Computed values

C<sub>22</sub>F<sub>14</sub> (P2<sub>1</sub>/c, No. 14), (010) in-plane biaxial strain of -1%; r2SCAN+D3(BJ); atomic volume 10.6 Å3/atom [observed: unstrained C22F14 (P21/c): volume = 11.07 Å³/atom (173 K, diffraction)]
scandium cobalt carbide ScCoC<sub>2</sub> (P4/nmm, No. 129); SOGGA; atomic volume 9.8 Å3/atom
intermetallic BaIr<sub>2</sub>Ga<sub>5</sub> (Immm, No. 71); PBEsol; atomic volume 19.4 Å3/atom
ordered ZrS<sub>0.5</sub>Se<sub>1.25</sub>Te<sub>0.25</sub> (P3m1, No. 156); LDA; atomic volume 23.2 Å3/atom
Ca<sub>3</sub>Ag<sub>3</sub>AsP<sub>2</sub> (P-6, No. 174); PET-MAD-S 1.6 (machine-learned potential); atomic volume 20.4 Å3/atom
Cd2Zn2Se3Te (C2), +1% biaxial strain in the (001) plane; r²SCAN; atomic volume 27.3 Å3/atom
vanadium manganese cobalt silicide V<sub>2</sub>Mn<sub>3</sub>CoSi<sub>2</sub> (R3m, No. 160); MACE-MPA-0 (machine-learned potential); atomic volume 11.3 Å3/atom
strontium rhodium cadmium nitride Sr<sub>2</sub>RhCdN (P4/mmm, No. 123); HSEsol; atomic volume 22.2 Å3/atom